{"compound": "LaTa3O9", "space_group": "P21/m, monoclinic", "system": "(1 0 1) surface", "method": "r²SCAN", "γ_surf [J m⁻²]": 0.66}
{"compound": "Ta2V3Si3", "space_group": "I4cm, tetragonal", "method": "r²SCAN", "slope of wavenumber versus pressure for the highest mode at the Brillouin zone centre [cm⁻¹ per GPa]": 3.19, "mode Grüneisen parameter γ_i for the highest zone-centre optical mode": 1.32, "pressure slope dν/dP of the highest-wavenumber Raman band [cm⁻¹ per GPa]": 3.19, "min. mode Gruneisen parameter at Γ (wavenumbers over 50 cm⁻¹)": 0.91, "bulk modulus B under hydrostatic conditions [GPa]": 214, "highest zone-centre vibrational wavenumber excluding the longitudinal-optical (LO) shift [cm^-1]": 519}
{"compound": "SrAlAs", "space_group": "Pnma", "system": "(001) surface", "method": "r²SCAN", "remark": "on (001), next to Al and Sr", "dissociative adsorption barrier of gas-phase N2 (r2SCAN) [eV]": 0.87, "dissociation barrier of adsorbed N2 (r2SCAN) [eV]": 1.21, "r2SCAN TS energy for N2 dissociation relative to the gas-phase molecule and clean surface [eV]": 0.869}
{"compound": "Ba3Sn2O7", "space_group": "I4/mmm", "method": "the study of doping limits (r2SCAN, against HSE06's band edges)", "n-type doping limit below the CBM [eV]": -0.65, "p-type doping limit above the VBM [eV]": 0.94}
{"compound": "ordered Cs1.75Rb0.25HgGeTe4", "space_group": "F222, orthorhombic", "method": "HSEsol", "formation energy [eV per atom]": -0.63}
{"compound": "Bi2O2(SO4)", "space_group": "C2/c", "method": "HSE06", "theoretical smallest direct band-gap energy E_g,dir [eV]": 4.33, "theoretical band gap with SOC [eV]": 3.37}
{"compound": "Ni4CuZn3", "space_group": "I4/mmm", "method": "r²SCAN", "formation energy [eV per atom]": -0.18}
{"compound": "face-centered cubic lead", "method": "r2SCAN+rVV10", "incompressibility [GPa]": 47, "lab value": "bulk modulus 46 GPa (fcc)"}
{"compound": "Hf2Rh5Ga", "space_group": "Pbam, orthorhombic", "system": "(0 4 1) surface", "method": "r²SCAN", "γ_surf [J m⁻²]": 2.25}
{"compound": "Y3Co4", "space_group": "Immm, orthorhombic", "method": "r²SCAN", "net spin moment [Bohr magnetons per atom]": 0.00}
{"compound": "SrRuB", "space_group": "P4/nmm, tetragonal", "method": "r²SCAN", "net spin moment [Bohr magnetons per atom]": 0.00}
{"compound": "arsenopyrite-type FeAsSe", "method": "HSE06", "theoretical smallest direct band-gap energy E_g,dir [eV]": 1.30, "theoretical band gap with SOC [eV]": 1.13, "lab value": "band gap 0.6 eV (Arrhenius slope of resistivity), band gap 0.6 eV (arsenopyrite type, ceramic, thermal gap, from resistivity at 600-900 K, resistivity vs temperature)"}
{"compound": "Zr5Sn3O", "space_group": "P63/mcm, hexagonal", "method": "r2SCAN+rVV10", "shear modulus G [GPa]": 71, "E-modulus [GPa]": 181}
{"compound": "Ag16Cu8PdP7Se32", "space_group": "P1, triclinic", "method": "r²SCAN", "net spin moment [Bohr magnetons per atom]": 0.00}
{"compound": "Tm2AlC", "space_group": "P63/mmc, hexagonal", "method": "HSE06", "remark": "4f levels left out", "theoretical energy gap [eV]": 0.00}
{"compound": "Ti3MoRe2", "space_group": "Cmmm, orthorhombic", "system": "(1 2 0) surface", "method": "r²SCAN", "γ_surf [J m⁻²]": 2.68}
{"compound": "NaCuTiS3", "space_group": "Pnma, orthorhombic", "method": "r²SCAN", "net spin moment [Bohr magnetons per atom]": 0.00}
{"compound": "BaO3", "space_group": "Aea2, orthorhombic", "method": "HSE06", "theoretical smallest direct band-gap energy E_g,dir [eV]": 4.29, "theoretical band gap with SOC [eV]": 4.29, "density ρ [g cm⁻³]": 4.53, "formation energy with respect to competing phases [meV per atom]": 88}
{"compound": "Ba3AlSb3", "space_group": "Cmce, orthorhombic", "method": "r²SCAN", "density ρ [g cm⁻³]": 4.87, "formation energy with respect to competing phases [meV per atom]": -38, "energy of cohesion [eV per atom]": 3.61, "lab value": "density 4.998 g/cm³ (orthorhombic, X-ray density)"}
{"compound": "osbornite (titanium nitride)", "system": "(1 0 0) surface, sites: 1", "method": "RPA, on RPBE's structures", "H adsorption energy (RPA) [eV]": 0.29}
{"compound": "Pt3Be2", "space_group": "P-3m1, trigonal", "system": "(11-21) surface", "method": "r²SCAN", "electron work function [eV]": 4.88}
{"compound": "NaCl-type barium polonide", "method": "HSE06 with spin-orbit coupling where it matters, at 300 K", "HSE06 density-of-states hole mass m_dh [m_0]": 0.58}
{"compound": "zinc-blende beryllium sulfide", "space_group": "F-43m, cubic", "method": "r²SCAN", "density ρ [g cm⁻³]": 2.35, "formation energy with respect to competing phases [meV per atom]": -1225, "energy of cohesion [eV per atom]": 4.59, "lab value": "density 2.36 g/cm³ (ZnS type), cohesive energy 200 kcal/mol (four-coordinate structure)"}
{"compound": "Ti4Zn2N", "space_group": "Fd-3m, cubic", "system": "(1 0 0) surface", "method": "r²SCAN", "γ_surf [J m⁻²]": 2.12}